Computed values

[PBEsol] Zr₂NS (space group R-3m, rhombohedral): formation energy per atom = -1.77 eV atom⁻¹
[SevenNet-0 (machine-learned potential)] Fe3Ni2 (space group P4/mmm): formation energy per atom = -0.03 eV atom⁻¹
[PBEsol] Ta4Co7Cu (space group C2/m): formation energy per atom = -0.20 eV atom⁻¹
[PET-OMat-S (machine-learned potential)] MnFe2Ni9 (space group P-3m1): formation energy per atom = -0.10 eV atom⁻¹
[WC] InScN2 (space group P4/mmm): formation energy per atom = -0.90 eV atom⁻¹
[MS2] ordered Sn₀.₅Ge₀.₅Te (space group Pmc2₁, orthorhombic) (remark: doubtful: it includes the strain energy of another functional's geometry): formation energy per atom = -0.12 eV atom⁻¹
[PBEsol+D3(BJ)] Cd2SbPTe6 (space group Cm) (remark: doubtful: it includes the strain energy of another functional's geometry): formation energy per atom = 0.03 eV atom⁻¹
[LDA] ordered SnS₀.₇₅Se₁.₂₅ (space group Cm, monoclinic): formation energy per atom = -0.38 eV atom⁻¹
[r²SCAN] ScNi₅ (space group P6/mmm, hexagonal) (remark: doubtful: it includes the strain energy of another functional's geometry): formation energy per atom = -0.26 eV atom⁻¹
[PBEsol] TiMnCo (space group Imma, orthorhombic): formation energy per atom = -0.33 eV atom⁻¹
[r²SCAN] Hf₃NbO₈ (space group P-4m2, tetragonal) (remark: doubtful: it includes the strain energy of another functional's geometry): formation energy per atom = -3.55 eV atom⁻¹
[PET-OMat-S (machine-learned potential)] CoPtSi₂ (space group P4mm, tetragonal): formation energy per atom = -0.49 eV atom⁻¹
[MACE-MPA-0 (machine-learned potential)] FePtNi₂ (space group Pmmm, orthorhombic): formation energy per atom = -0.10 eV atom⁻¹
[PET-OMat-S (machine-learned potential)] HgMnAl4Se8 (space group F-43m) (remark: not the ground state): formation energy per atom = -0.68 eV atom⁻¹
[PBE+D3(BJ)] CaHgI₃ (space group R3c, rhombohedral) (remark: doubtful: it includes the strain energy of another functional's geometry): formation energy per atom = -1.25 eV atom⁻¹
[PBEsol] Ta₂RuN₃ (space group P-6, hexagonal): formation energy per atom = -0.55 eV atom⁻¹
[r2SCAN+D3(BJ)-ATM] K3Ta2NbSe9 (space group P4/mmm): formation energy per atom = -0.93 eV atom⁻¹
[PBEsol] Sn₆SSe₃Te₂ (space group P3m1, trigonal): formation energy per atom = -0.39 eV atom⁻¹
[PBEsol] RuNiSi₄ (space group R-3m, rhombohedral): formation energy per atom = -0.41 eV atom⁻¹
[LDA] In₄Br₇ (space group R-3m, rhombohedral): formation energy per atom = -1.02 eV atom⁻¹
[PW91] Pb₂TiSnO₆ (space group Fm-3m, cubic) (remark: doubtful: it includes the strain energy of another functional's geometry): formation energy per atom = -1.84 eV atom⁻¹
[PBE] ScTaAs2Cl2 (space group P2/m) (remark: doubtful: it includes the strain energy of another functional's geometry): formation energy per atom = -0.70 eV atom⁻¹
[PET-OMat-S (machine-learned potential)] L12 TiNi₃ (space group Pm-3m, cubic): formation energy per atom = -0.47 eV atom⁻¹; vs measured: TiNi3 (D024, P63/mmc): formation enthalpy -140 kJ/mol
[LDA] HfWO₄ (space group I-4m2, tetragonal): formation energy per atom = -2.90 eV atom⁻¹
[PBEsol] CoGa₃ (space group P4₂/mnm, tetragonal): formation energy per atom = -0.31 eV atom⁻¹; vs measured: formation enthalpy -118 kJ/mol (give or take 0.023, by high-temperature direct synthesis calorimetry)
[PET-OMat-S (machine-learned potential)] Au₄InBi (space group R3, rhombohedral): formation energy per atom = -0.08 eV atom⁻¹
[PBE] Li₂YTe₂F (space group Cmmm, orthorhombic): formation energy per atom = -1.70 eV atom⁻¹
[PBEsol] YAlO₃ (space group I4/mcm, tetragonal): formation energy per atom = -3.48 eV atom⁻¹; vs measured: YAlO3 (perovskite, Pnma): formation enthalpy -1813.4 kJ/mol (298 K)
[PBE] SnWO₅ (space group Pmm2, orthorhombic) (remark: doubtful: it includes the strain energy of another functional's geometry): formation energy per atom = -1.77 eV atom⁻¹
[LAK] KLaSn₂O₆ (space group P4/mmm, tetragonal) (remark: doubtful: it includes the strain energy of another functional's geometry): formation energy per atom = -2.47 eV atom⁻¹
[r²SCAN] IrCuAl₄ (space group I422, tetragonal) (remark: doubtful: it includes the strain energy of another functional's geometry): formation energy per atom = -0.43 eV atom⁻¹
[r²SCAN] Tl₃B₂Ta₂NbO₁₂ (space group Amm2, orthorhombic): formation energy per atom = -2.51 eV atom⁻¹